1. orthorhombic NiScSi2 in Cmcm: DFT-r2SCAN ΔE_f -0.8 eV per atom
2. tetragonal Ta2N3 in P-4m2: DFT-r2SCAN maximum phonon frequency ω_max at the Gamma point (no NAC) 788 cm⁻¹, wavenumber of the softest optical phonon 132 cm⁻¹, RMS phonon frequency 455 cm⁻¹
3. CsCl-type IrSc, compare: elements: BEEF-vdW formation energy calculated with the BEEF-vdW functional -1.047 eV per atom, σ(ΔE_f) over the BEEF-vdW ensemble 0.164 eV per atom [experiment: formation enthalpy -179.4 kJ/mol (powder, direct synthesis calorimetry)]
4. tetragonal AlLa7 in P4/mmm: DFT-r2SCAN D_calc 6.12 g/cm3, atomization energy per atom 3.97 eV per atom, total DOS at the Fermi energy 1.101 per eV per atom
5. Na3SbS3 in P213: DFT-r2SCAN average effective mass of the heavier carrier 6.45 mₑ, average effective mass m* of the heavier charge carrier relative to that of the lighter one 5.46
6. NaHoTi2O6 in Pmn21: r²SCAN, of the electrons alone, at long wavelengths real part of the refractive index 2.344, birefringence 0.109
7. rhombohedral Os2La2I in R-3m: r²SCAN+rVV10 atomic volume 28 Å³ per atom
8. MoSeS in P-3m1, temperature: 300, bands: hse06, carriers: holes, doping: 19: perturbation theory (r²SCAN) electronic relative permittivity ε_el provided to AMSET 12.4
9. orthorhombic TaHgS2 in Pmc21, wavelength: 1200, thickness: 10: r²SCAN+rVV10, from the optical spectrum conduction-electron plasma energy 3.35 eV
10. wurtzite MnO in P63mc: DFT-HSE06 calculated electronic band gap 2.0 eV [experiment: MnO (Fm-3m): band gap 3.7 eV]
11. orthorhombic GaOBr in Pca21: DFT-HSE06 calculated electronic band gap 3.3 eV
12. Be2P2O7 in C2: r²SCAN+rVV10 D_calc 2.49 g/cm3, atomization energy per atom 5.82 eV per atom
13. tetragonal MgKAs in P4/nmm: r²SCAN+rVV10 atomic volume 26 Å³ per atom
14. orthorhombic TiCaO3 in Pnma: DFT-HSE06 ΔE_f -3.3 eV per atom [experiment: formation enthalpy -1661 kJ/mol, or -3.4423 eV/atom (perovskite, orthorhombic, 298 K)]
15. orthorhombic AuKS in Cmcm, temperature: 300, carriers: holes, doping: 19: derived from HSE06 and from r²SCAN's bands with HSE06's correction to the gap (with spin-orbit coupling) calculated band-gap energy (incl. SOC) 2.99 eV
16. monoclinic SrP2 in P21/m: r²SCAN+rVV10 net magnetic moment μ 0.0 μB per atom
17. rhombohedral CsGeI3: DD-r²SCANH with spin-orbit coupling smallest vertical gap relative to the band gap E_g, both from DD-r2SCANH 0.00 eV
18. rhombohedral NaGeBr3 in R3c: DFT-PBEsol maximum longitudinal piezoelectric constant e_33 1.67 C/m2, piezoelectric charge coefficient d_33 along the direction of its maximum 113.3 pC/N, maximum longitudinal piezoelectric voltage coefficient 278.4 mV m/N, max. piezoelectric shear coefficient d_shear 112.0 pC/N, hydrostatic charge constant (d_h) 166.9 pC/N, maximum thickness-extensional electromechanical coupling k_t² 54.8 %
19. ScCrB4 in Cmmm: DFT-r2SCAN atomic volume 9 Å³ per atom
20. trigonal GaSe in P-3m1, carriers: electrons: PBEsol, with the gap widened to HSE06's electronic part of the relative permittivity after widening the bandgap to that of HSE06 6.6, total (electronic + ionic) dielectric constant with the gap shifted to that of HSE06 8.9
21. tetragonal MgP2O6 in P43212: DFT-r2SCAN net magnetic moment μ 0.0 μB per atom
22. orthorhombic BiBa2Sb2 in Immm: DFT-r2SCAN D_calc 6.47 g/cm3, energy above the convex hull of competing phases 6 meV per atom, atomization energy per atom 3.30 eV per atom, total DOS at the Fermi energy 0.43 per eV per atom
23. monoclinic SnPO3F in P21/c: r²SCAN+rVV10 ΔE_f -2.3 eV per atom
24. rhombohedral AuK3Po2 in R-3c, gap: own, wavelength: 589, thickness: 500: r²SCAN+rVV10 with independent particles and r²SCAN+rVV10's gap, where absorption reaches 1 per μm (remark: by direct transitions alone, 0.39 eV above the indirect gap) E(α = 1 μm⁻¹) 2.23 eV